Calculated properties

Within LDA, a sheet of alpha-SnSe (Pnma) (1 layer) (remark: doubtful: it includes the strain energy of another functional's geometry) is found to have an E_f of -0.3 eV per atom.
In2Ga2As3N (Fmm2) was studied in GGA-PBE, where its E_f equals -0.2 eV per atom.
A sheet of tetragonal BiOCl (P4/nmm) (1 layer) was studied in MACE-MPA-0+D3(BJ) (machine-learned potential), where its E_f equals -1.5 eV per atom.
Within GGA-PBEsol, Bi2Nb3Ti3 (R32) is found to have an E_f of -0.1 eV per atom.
In the lab, CaTiO3 (Pnma) shows a formation enthalpy of -1660.6 kJ/mol (298 K). calcium titanate (CaTiO3) (Imma) was studied in SevenNet-l3i5 (machine-learned potential), where its E_f equals -3.1 eV per atom.
CdPb3Te4 (C2/m) was studied in GGA-PBE (remark: doubtful: it includes the strain energy of another functional's geometry), where its E_f equals -0.4 eV per atom.
Within LDA, a sheet of GeSb4SnTe8 (Cm) (1 ML) (remark: doubtful: it includes the strain energy of another functional's geometry) is found to have an E_f of -0.1 eV per atom.
Within MACE-MPA-0 (machine-learned potential), NiPd (P-3m1) is found to have an E_f of 0.1 eV per atom.
SiSn (R3m) was studied in r²SCAN (remark: doubtful: it includes the strain energy of another functional's geometry), where its E_f equals 0.2 eV per atom.
BiScSe2Te (R3m) was studied in r²SCAN (remark: doubtful: it includes the strain energy of another functional's geometry), where its E_f equals -1.0 eV per atom.
Within GGA-PBEsol, L12 Co3Ti (Pm-3m) is found to have an E_f of -0.3 eV per atom.
Experiment gives YTaO4 (P2/c) a formation enthalpy of -2067 kJ/mol (M' monoclinic, powder, 298 K, oxide melt solution calorimetry with literature oxide enthalpies). M'-type yttrium tantalate was studied in SevenNet-l3i5+D3(BJ) (machine-learned potential), where its E_f equals -3.3 eV per atom.
Within PBE+D3(BJ), Sb4Se3Te3 (Cm) is found to have an E_f of -0.2 eV per atom.
HfNa2O4Zn (C2/m) was studied in SevenNet-l3i5 (machine-learned potential), where its E_f equals -2.3 eV per atom.
Within GGA-PBE, BiCl4Tl (Cmmm) (remark: doubtful: it includes the strain energy of another functional's geometry) is found to have an E_f of -1.0 eV per atom.
Within PET-OMat-S (machine-learned potential), a sheet of Ge4SSeTe2 (Pm) (1 layer) (remark: doubtful: it includes the strain energy of another functional's geometry) is found to have an E_f of -0.1 eV per atom.